{"formula": "BaSr4Ca8", "sg": "C2/m", "xc": "hybrid DFT (HSE06)", "computed band gap [eV]": 0.00}
{"formula": "TiSnPt2Se8", "sg": "C2/m", "case": "neutral Sn interstitial (Sn_i), 24-atom simulation cell", "xc": "DFT (r2SCAN)", "density of states within about 0.4 eV of the Fermi level [states/eV per atom]": 0.274}
{"formula": "Ru3PtNi2", "sg": "Pmma", "case": "(100) face, 5.6-Å-thick slab", "xc": "DFT (r2SCAN)", "mean distance to the nearest neighbour [Å]": 2.516, "distance between the film's outermost nuclei [Å]": 3.727, "shortest distance between two atoms [Å]": 2.448}
{"formula": "pyrite-type PbO2", "case": "substitutional Co impurity at the Pb site (Co_Pb), 1 out of 8", "xc": "DFT (r2SCAN)", "lattice constant a [Å]": 5.277, "mean distance from the doped site to its 6 nearest neighbours [Å]": 1.934, "change in volume per atom [%]": -4.952}
{"formula": "rutile-type IrO2", "case": "substitutional vanadium impurity at the Ir site, 1 out of 8", "xc": "TM", "remark": "doubtful: it includes the strain energy of another functional's geometry", "substitution energy [eV]": -4.58}
{"formula": "CoFe", "sg": "Pm-3m", "case": "(110) face, 7.9-Å-thick slab", "xc": "hybrid DFT (HSE06)", "work function [eV]": 4.72}
{"formula": "Hf3Nb3CoSb2", "sg": "P-62m", "xc": "hybrid DFT (HSE06)", "density of states within about 0.4 eV of the Fermi level [states/eV per atom]": 0.314}
{"formula": "Rb2CaZnF6", "sg": "Fm-3m", "case": "substitutional S impurity at the F site (S_F), 1 out of 24", "xc": "r2SCAN+D3(BJ)", "net spin moment of the cell [μB]": 1, "largest spin moment on one atom [μB]": 0.567}
{"formula": "HfSnSSe3", "sg": "Pm", "case": "ultrathin sheet, thickness 1 layer", "xc": "r2SCAN+rVV10", "electron affinity [eV]": 6.14}
{"formula": "LaRh3In4", "sg": "Im-3m", "xc": "LAK", "density of states within about 0.4 eV of the Fermi level [states/eV per atom]": 1.055}
{"formula": "NbCo4Ni", "sg": "F-43m", "case": "neutral Nb antisite on the Ni site (Nb_Ni), 24-atom simulation cell", "xc": "DFT (PBEsol)", "remark": "doubtful", "net spin moment of the cell [μB]": 10.14}
{"formula": "CrFe3Ir4", "sg": "I4/mmm", "case": "(100) face, 3.7-Å-thick slab", "xc": "r2SCAN+SOC", "remark": "doubtful", "net moment [μB/atom]": 1.14}
{"formula": "Hf2SnSe4Te2", "sg": "P3m1", "case": "substitutional Ta impurity at the Hf site (Ta_Hf) (next to 6 Se), 1 out of 8", "xc": "optPBE-vdW", "density of states within about 0.4 eV of the Fermi level [states/eV per atom]": 0.303}
{"formula": "SrRu2O6", "sg": "P-31m", "case": "substitutional Re impurity at the Ru site (Re_Ru), 1 out of 6", "xc": "r2SCAN+rVV10", "computed widest gap near the Fermi level [eV]": 0.467, "computed gap between filled and empty levels [eV]": 0.000, "expt.": "undoped SrRu2O6 (P-31m): band gap = 0.4 eV (single crystal, 10 K, Ru L3 RIXS)"}
{"formula": "La2CN3Cl", "sg": "Cmmm", "case": "neutral La vacancy defect (Vac_La) (6-fold site), 28-atom simulation cell", "xc": "DFT (PBEsol)", "remark": "doubtful", "computed widest gap near the Fermi level [eV]": 1.056}
{"formula": "Y2IrNi3", "sg": "R-3m", "case": "neutral Ni antisite on the Y site (Ni_Y), 24-atom simulation cell", "xc": "DFT (r2SCAN)", "mean outward shift of the defect site's first shell of neighbours [Å]": -0.065, "largest shift of a host atom [Å]": 0.313}